At the HSEsol level, CuHgMn2O6 (C2/m) shows a calculated least direct gap of 2.73 eV, a calculated band gap with spin-orbit coupling of 2.40 eV, a density of 5.58 g/cm³ and an energy above competing phases of 24 meV/atom.
According to HSE06 hybrid DFT, Ra5Ta4O15 (P-3m1) has a net magnetic moment of 0.00 μB/atom.
According to r2SCAN meta-GGA, Zr2CBi (P63/mmc) has a density of 8.90 g/cm³, an energy above competing phases of 1 meV/atom, a cohesive energy of 6.07 eV/atom and a states at Fermi level of 0.45 per eV per atom.
At the G0W0 from r2SCAN (with r2SCAN's spin-orbit coupling added) level, ZnAuGaS3 (P1) shows a calculated least direct gap by G0W0 with spin-orbit coupling of 2.80 eV and a calculated excess of the least direct gap over the band gap by G0W0 with spin-orbit coupling of 0.21 eV.
At the HSE06 hybrid DFT level, CaHg2Te3 (Cc) shows a calculated least direct gap of 1.23 eV and a calculated band gap with spin-orbit coupling of 1.00 eV.
According to MPB, on r2SCAN with the gap of HSE06, ZnCN2 (P42/mmc) has a least pitch of two waveguides at 1310 nm of 3123 nm.
According to r2SCAN meta-GGA, Sc7Al3 (Immm) has a width of the hyperbolic range of photon energy of 0.00 eV, a chroma C* of 6, a lightness L* of 76, a redness a* of 2, a yellowness b* of 5 and a least plasma energy over polarisations of 1.81 eV.
At the r2SCAN meta-GGA level, the (110) surface of NdAg2Si2 (I4/mmm) shows a work function of 3.91 eV.
According to r2SCAN+U, RbNaCoO3 (C2/c) has a density of 4.24 g/cm³ and an energy above competing phases of 47 meV/atom.
At the HSE06, with r2SCAN's spin-orbit correction level, SrCu2O2 (I41/amd) shows a calculated band gap in the photodiode of 3.07 eV.
At the r2SCAN meta-GGA level, the TiVTc2 (331) surface (Fm-3m) shows a surface energy of 3.13 J/m2.
At the HSE06 hybrid DFT level, Sr5Nb4O15 (P-3c1) shows a calculated least direct gap of 4.42 eV and a calculated band gap with spin-orbit coupling of 4.38 eV. Experimentally, it has a band gap of 4.04 eV (powder, diffuse reflectance onset).